[BLYP] hexagonal Co1 Ru1 (P63/mmc, #194): E_f = 0.18 eV atom⁻¹
[rev-vdW-DF2] trigonal S1 Sb4 Se1 (P3m1, #156): E_f = -0.13 eV atom⁻¹
[DFT-PBE] trigonal As2 S6 Sn1 Tl2 (P-3, #147): mean atomic volume = 27.0 Å³ per atom; vs measured: volume 25.17 Å³/atom (diffraction)
[optB88-vdW] wurtzite SiGe: modulus of rigidity (Hill average) = 55.61 GPa, VRH-averaged elastic modulus E = 132.3 GPa, ΔE (vs. Cm phase) = 36.35 meV per atom, Hill-averaged Poisson ratio = 0.190, Vickers hardness predicted by an empirical model = 8.397 GPa
[SevenNet-l3i5 (machine-learned potential)] tetragonal Cd1 Mg2 O4 Zn1 (P4mm, #99): lowest ω_opt(Γ) (< 0 if imaginary) = 83.27 1/cm
[SCAN] LiMgAuSn (F-43m): mean atomic volume = 17.5 Å³ per atom; vs measured: volume 16.89 Å³/atom (diffraction)
[DFT-PBEsol] tetragonal Fe2 Ni1 Pt1 (P4/mmm, #123): magnetic moment = 1.60 μB/atom
[DFT-PBEsol] fluorite-type CuAl2: mean atomic volume = 15.7 Å³ per atom; vs measured: CuAl2 (I4/mcm): volume 14.96 Å³/atom (diffraction)
[DFT-PBE] trigonal Cd1 S6 Zn5 (P3m1, #156), biaxially strained by +1% in the (0001) plane: strain along the (0001) plane normal = -0.602 %
[DFT-PBE] rhombohedral Mn2 S1 Te1 (R3m, #160): N(E) within ~0.2 eV of EF = 0.533 states/eV per atom, average Fermi velocity = 1.783 10⁵ m/s, degree of spin polarisation around EF = -48.77 %, largest atomic spin magnetic moment = 4.346 μ_B
[revTPSS] hexagonal Hf1 N1 (P63/mmc, #194): N(E) within ~0.2 eV of EF = 0.254 states/eV per atom
[DFT-PBEsol] orthorhombic O4 Si1 Ti1 (Cmmm, #65), biaxially strained by -2.25% in the (010) plane (remark: doubtful): static εr = 40.4; vs measured: Ti0.5Si0.5O2 (alloy): static permittivity 23 (sol-gel film calcined at 600 C, 0.5 kHz to 13 MHz, approximate)
[PET-OMat-S (machine-learned potential)] Li2TeO3 (Cc), +1% biaxial strain in the (100) plane, other dimensions held: ΔE vs. the undeformed cell = 0.880 meV per atom, mean in-plane stress σ∥ (positive = tensile) = 1.012 GPa
[DFT-PBEsol] rhombohedral Lu1 O3 Y1 (R3c, #161): mean atomic volume = 13.8 Å³ per atom
[DFT-PBE] B2 NiTi: N(E) within ~0.2 eV of EF = 1.414 states/eV per atom, average Fermi velocity = 3.347 10⁵ m/s
[DFT-PBEsol] Ag2Se (Fm-3m), +1.2% biaxial strain in the (001) plane: mean atomic volume = 21.5 Å³ per atom; vs measured: unstrained Ag2Se (P212121): volume 19.80 Å³/atom (diffraction)